Calculated properties

Compound & Symmetry & Theory & Result & measured \\
\hline
PbF4 & I4/mmm & AFQMC on cohesion (against r2SCAN) & auxiliary-field quantum Monte Carlo correction to the cohesive energy 0.06 eV per atom & - \\
VO & Pmmn & HSE06 hybrid DFT & theoretical min. direct gap 3.59 eV; crystallographic density D$_{x}$ 5.64 g/cc & VO (rock-salt, Fm-3m): density 5.758 g/cm³ (287 K) \\
MoPO4 & Pnma & r2SCAN+U & formation energy -2.3 eV per atom & - \\
Re$_{2}$B$_{3}$ & R3m & r2SCAN meta-GGA & volume 10 Å3/atom & - \\
LiCoBO3 & P-1 & r2SCAN+U & crystallographic density D$_{x}$ 3.55 g/cc; formation energy with respect to competing phases -1 meV per atom & - \\
GdPtSi & P$\bar{6}$m2 & r2SCAN meta-GGA & volume 20 Å3/atom & - \\
LuScO3 & R-3 & HSE06 hybrid DFT & theoretical VBM–CBM gap 6.4 eV & - \\
RhSbO$_{4}$ & P$\bar{4}$2$_{1}$m & r2SCAN meta-GGA & theoretical VBM–CBM gap 0.8 eV & - \\
IrPt2B2 & P63/mmc & r2SCAN meta-GGA & formation energy -0.2 eV per atom & - \\
Cs2VF4 & I4/mmm & r2SCAN+U & magnetization M 0.0 μ_B/atom & - \\
CsNaMoO$_{4}$ & Cc & r2SCANh & volume 22 Å3/atom & - \\
Rb$_{2}$Sr(O$_{2}$)$_{2}$ & I$\bar{4}$2d & r2SCAN meta-GGA & magnetization M 0.0 μ_B/atom & - \\
AgPS3 & C2/m & r2SCAN meta-GGA & formation energy -0.2 eV per atom & - \\
PtAuSn$_{3}$Sb$_{3}$ & P$\bar{1}$ & r2SCAN meta-GGA & volume 27 Å3/atom & - \\
AgAu$_{2}$I$_{3}$ & C2/m & HSE06 hybrid DFT & theoretical min. direct gap 2.93 eV & - \\
Pa3NbSb5 & P63/mcm & r2SCAN+rVV10 & max. atomic moment 0.90 μ_B; μ_0M_s 0.18 T; abs(P(E$_{F}$)) 11 %; energy gain of the FM state over the most stable alternative spin configuration 6 meV per magnetic atom & - \\
PbCdOCl$_{2}$ & C2/m & r2SCAN meta-GGA & formation energy -1.4 eV per atom & - \\
CsFeMo2O8 & P-3m1 & r2SCAN meta-GGA & crystallographic density D$_{x}$ 3.72 g/cc; formation energy with respect to competing phases -7 meV per atom; cohesive energy 5.37 eV per atom & - \\
MgZrF6 & P312 & r2SCAN0 & volume 13 Å3/atom & - \\
Pt$_{8}$Si$_{3}$ & Pm$\bar{3}$m & r2SCAN meta-GGA & magnetization M 0.0 μ_B/atom & - \\
LiAu$_{5}$O$_{8}$ & P$\bar{4}$m2 & r2SCAN meta-GGA & shear modulus 22 GPa; modulus of elasticity in tension 62 GPa & - \\
GdZn & Pm$\bar{3}$m & r2SCAN meta-GGA & shear modulus 32 GPa; modulus of elasticity in tension 82 GPa & - \\
Sr$_{3}$Sm$_{2}$Zr$_{4}$F$_{28}$ & I$\bar{4}$2m & PBE0 & formation energy -4.1 eV per atom & - \\
CoSnF$_{6}$ & R$\bar{3}$ & DFT (PBE) & formation energy -2.2 eV per atom & - \\
Pb$_{2}$WO$_{5}$ & I4mm & DFT (PBE) & magnetization M 0.0 μ_B/atom & - \\
elpasolite Rb$_{2}$NaAlF$_{6}$ & - & HSE06 hybrid DFT & theoretical min. direct gap 9.63 eV & - \\
CaZn$_{2}$F$_{6}$ & P6$_{3}$/mcm & r2SCAN meta-GGA & formation energy -3.1 eV per atom & - \\
Na2ThF6 & P321 & PBE0 & magnetization M 0.0 μ_B/atom & - \\
ThNF & R$\bar{3}$m & an optimally tuned hybrid with spin-orbit coupling & theoretical VBM–CBM gap 3.6 eV & band gap 3.0 eV (approximate experimental value) \\
CuScHfS$_{4}$ & P3m1 & HSE06 hybrid DFT & theoretical min. direct gap 0.98 eV & - \\
PdPtAl & Pnma & r2SCAN meta-GGA & formation energy -0.9 eV per atom & - \\
Al$_{2}$HfS$_{4}$ & P3m1 & HSE06 hybrid DFT & theoretical VBM–CBM gap 1.4 eV & - \\